CuF2Sn2Te2 (space group No. 115) by SevenNet-l3i5 (machine-learned potential) => volume 22.1 Å³ per atom
Co3S2Sn2 (space group No. 166), (10-10) biaxial strain, ε = -1.5% by PET-OMat-S (machine-learned potential) => volume 15.5 Å³ per atom; vs experiment: unstrained Co3S2Sn2 (R-3m): volume = 15.54 Å³/atom (diffraction)
Y2Pt (space group Pnma), -1% biaxial strain in the (100) plane by DFT-PBEsol => volume 24.0 Å³ per atom
AgS8Sc5 (space group No. 216) by DFT-HSE06 => volume 22.1 Å³ per atom
Al2Mn3PdZr2 (space group No. 156) by SOGGA => volume 15.9 Å³ per atom
Ir2RuZr (space group No. 123) by vdW-DF3-opt2 => volume 15.4 Å³ per atom
Al2Cu3PdZr2 (space group No. 156) by DFT-PBEsol => volume 15.5 Å³ per atom
Ga2HfPd9 (space group No. 123) by DFT (LDA) => volume 14.4 Å³ per atom